Computed values

silver orthoperiodate (space group R-3c, rhombohedral)
functional: DFT-PBEsol
theoretical direct band gap: 0.12 eV
experiment: band gap 1.4 eV (optical)

cotunnite-type calcium hydride (space group Pnma, orthorhombic)
functional: r2SCAN0
cell volume per atom: 11.8 Å³ per atom
experiment: volume 12.23 Å³/atom (293 K, diffraction)

Na3Li(SO4)2·6H2O (space group R3c, rhombohedral)
functional: DFT-r2SCAN
E_form: -1.46 eV/atom

L12 PdCu3
functional: BEEF-vdW
E_form: -0.10 eV/atom

zabuyelite (Li2CO3) (space group C2/c)
functional: PBE+D3
cell volume per atom: 9.6 Å³ per atom
experiment: volume 9.74 Å³/atom (diffraction)

B1 calcium telluride
functional: r2SCAN0
B0: 40 GPa
experiment: bulk modulus 42 GPa (powder)

wolframite-type manganese molybdate
functional: PBE+U
spin moment per Mn atom: 4.17 μB

HgCl2 (space group Pnma), on the r2SCAN+rVV10 structure
functional: DD-RSH-CAM with spin-orbit coupling
theoretical energy gap: 5.53 eV
experiment: band gap 4.4 eV

Zn2PN3 (space group Cmc21), on the r2SCAN structure
functional: PBEsol-1/2
theoretical direct band gap: 5.21 eV

ZrSeS (space group P3m1, trigonal), geometry from r2SCAN plus rVV10 nonlocal correlation
functional: PBE0
theoretical energy gap: 1.95 eV
experiment: ZrSeS (alloy, P-3m1): band gap 1.32 eV (optical absorption)

chalcostibite CuSbS2 (space group Pnma)
functional: RPBE
cell volume per atom: 22.4 Å³ per atom
experiment: volume 20.70 Å³/atom (diffraction)

chalcopyrite cadmium germanium phosphide
functional: AM05
lattice constant a: 5.718 Å
c: 10.855 Å
experiment: a = 5.74 Å